First-principles data

## t-tellurium
PBE+D3(BJ) results
lattice constant a: 4.296 Å
unit cell dimension c: 5.960 Å
observed: a = 4.45, c = 5.93 Å (α)

## CdZnO2 (R3m), (11-20) slab, 6.9-Å-thick slab
HSE06 hybrid DFT results
conduction band minimum below the vacuum level: 4.42 eV

## BiSb3Se4Te2 (Pm)
PBE+D3(BJ) results
ΔEf: -0.22 eV atom⁻¹

## CuTe2Br (P21/c)
MACE-MPA-0 (machine-learned potential) results
cell volume per atom: 30.9 Å3/atom
observed: volume 28.44 Å³/atom (diffraction)

## CrMnAlSb (P21)
PET-OMat-S (machine-learned potential) results
lowest ω_opt(Γ) (< 0 if imaginary): 97.47 cm⁻¹

## Mg4CdCuO6 (P2/m), neutral vacant oxygen site (VO) (site 4 of 4), 24-atom supercell, elemental reference states
SevenNet-0 (machine-learned potential) results
energy of formation: 4.58 eV

## PdNi2 (P-3m1), (10-10) surface, 9.1 Å film
GGA-PBE results
work function Φ: 4.81 eV

## ScNbSi2 (Pmc21), (010) surface, 15.6 Å film
DFT-LDA results
work function Φ: 3.59 eV